With r²SCAN, we obtain for Pt2NiAl in P4/mmm a cell volume per atom of 14 A^3/atom. Calculations on VW in Pm-3m with GGA-PBEsol yield a cell volume per atom of 14 A^3/atom. With r²SCAN, we obtain for Ba3S7SnTi in P63 a cell volume per atom of 29 A^3/atom. With r²SCAN, we obtain for Ta3Zr2 in P42/mnm (non-spin-polarized) a cell volume per atom of 20 A^3/atom. With r²SCAN, we obtain for CaO2 (calcium dioxide) in I4/mmm a cell volume per atom of 12 A^3/atom. Calculations on GaCr(BO3)2 in R-3 with HSE06 yield a cell volume per atom of 9 A^3/atom. Calculations on Hf3N6Na2Sc6 in P63/mmc with r2SCAN+rVV10 yield a cell volume per atom of 16 A^3/atom. With r²SCAN, we obtain for Bi4Nb10O36TcW in P-1 a cell volume per atom of 13 A^3/atom. With HSE06, we obtain for Cs3H6Lu in P21/c a cell volume per atom of 24 A^3/atom. With B3LYP, we obtain for Ca2O10PbSi2Sn in P-1 a cell volume per atom of 13 A^3/atom. Calculations on Ca2Pt in Pnma with r²SCAN yield a cell volume per atom of 26 A^3/atom. Calculations on CoPdPt in R3m with r²SCAN yield a cell volume per atom of 14 A^3/atom. Calculations on O4PbSnZn4 in P1 with r2SCAN+rVV10 yield a cell volume per atom of 15 A^3/atom. With r2SCAN+rVV10, we obtain for La2SnSb2Te3 in P4/nmm a cell volume per atom of 31 A^3/atom. In the lab, CaTl3 (Pm-3m) shows a volume of 27.54 Å³/atom (diffraction). Calculations on CaTl3 in Pm-3m with GGA-PBEsol yield a cell volume per atom of 27 A^3/atom. Calculations on In3GaN4 in P63mc with r²SCAN yield a cell volume per atom of 14 A^3/atom. With r2SCAN+rVV10, we obtain for GaGe2Sb in I-42d a cell volume per atom of 26 A^3/atom. With r2SCAN+U+rVV10, we obtain for As2Co2Cs2Ni5O14 in P-1 a cell volume per atom of 13 A^3/atom. Calculations on Co3GeMn2 in Cmmm with r²SCAN yield a cell volume per atom of 12 A^3/atom. With r2SCAN+rVV10, we obtain for Cl3GeTl in P21/m a cell volume per atom of 28 A^3/atom. With r2SCAN+rVV10, we obtain for BaCo3O6 in Cmcm a cell volume per atom of 12 A^3/atom. In the lab, CeO6Ti2 (C2/c) shows a volume of 12.28 Å³/atom (diffraction). Calculations on CeO6Ti2 in C2/m with r2SCAN+rVV10 yield a cell volume per atom of 12 A^3/atom. With r²SCAN, we obtain for Co2Cu2NiPt4 in P-3m1 a cell volume per atom of 13 A^3/atom. Calculations on ordered MgTe0.75Se0.25 in P-4m2 with r2SCAN+rVV10 yield a cell volume per atom of 31 A^3/atom.